compound  symmetry  experiment  method  result
Fe2MnGa  Fm-3m  -  vdW-DF2  m_spin(Fe) 0.16 Bohr magnetons; m_spin(Mn) 2.29 Bohr magnetons
monoclinic neodymium dititanate  P2_1, No. 4  a = 7.67, b = 5.46, c = 12.99 Å (on the paper's own axes)  PBE+D3  unit-cell edge length a 7.669 Å; lattice parameter b 5.488 Å; lattice parameter c 13.121 Å; β angle 98.50 deg
Sr3Cu2Sc2O5S2  I4/mmm, No. 139  -  LAK  E_form -2.64 eV per atom
chalcopyrite silver aluminum telluride  -  -  LAK  E_form -0.44 eV per atom
BaSi2O5  Pnma  volume = 15.05 Å³/atom (diffraction)  HSE06+D3  volume 14.7 Å³ per atom
zinc-blende ZnSe  F-43m, No. 216  zone-centre LO phonon = 250 cm⁻¹ (zincblende)  r2SCANh  frequency of the highest optical mode at Γ with LO–TO splitting 252 cm⁻¹; longitudinal-optical (LO) phonon frequency at the Brillouin zone center 252 cm⁻¹
scheelite-type potassium periodate  -  formation enthalpy = -467.2 kJ/mol (298 K)  HSEsol  E_form -0.67 eV per atom
Nb3Ir  Pm-3n  Debye temperature = 409 K (A15)  PBEsol  P-wave velocity 5.73 km s⁻¹; shear sound velocity 3.04 km s⁻¹; T_Debye 392 K
α-tin selenide  Pnma, No. 62  static permittivity = 45 (orthorhombic, distorted NaCl)  r2SCAN0  low-frequency dielectric constant 20.6
Zn2MoO4(TeO3)  P2_1, No. 4  -  revTPSS  unit-cell edge length a 5.196 Å; lattice parameter b 8.519 Å; lattice parameter c 7.262 Å; β angle 99.91 deg
Cr3C2  Pnma  formation enthalpy = -21.008 kcal/mol (298 K)  vdW-DF2  E_form 0.06 eV per atom
zinc-blende InSb  F-43m  shear modulus = 24.2 GPa (zincblende, isotropic polycrystal average), Young's modulus = 61.9 GPa (zincblende, isotropic polycrystal average), Poisson's ratio = 0.27 (sphalerite), C11 = 66.7 GPa (cubic, single crystal), C12 = 36.7 GPa (ZnS type, single crystal, adiabatic)  vdW-DF3-opt2  orientation-averaged shear modulus G 19.3 GPa; E_iso 49.8 GPa; effective isotropic Poisson ratio 0.290; elastic stiffness coefficient c11 56.4 GPa; elastic stiffness coefficient c12 31.0 GPa; elastic stiffness coefficient c13 31.0 GPa
hexagonal yttrium orthoaluminate  P6_3/mmc, No. 194  a = 3.678, c = 10.52 Å (hexagonal)  HSE06  unit-cell edge length a 3.453 Å; lattice parameter c 11.333 Å
CeCo3B2  P6/mmm, No. 191  -  r2SCANh  magnetization M 0.00 μB per atom
B2 HfCo  -  a = 3.165 Å (primitive cubic, powder, mechanically alloyed)  r2SCAN+D4  unit-cell edge length a 3.163 Å
skutterudite iridium triarsenide  -  -  PBEsol  E_form -0.43 eV per atom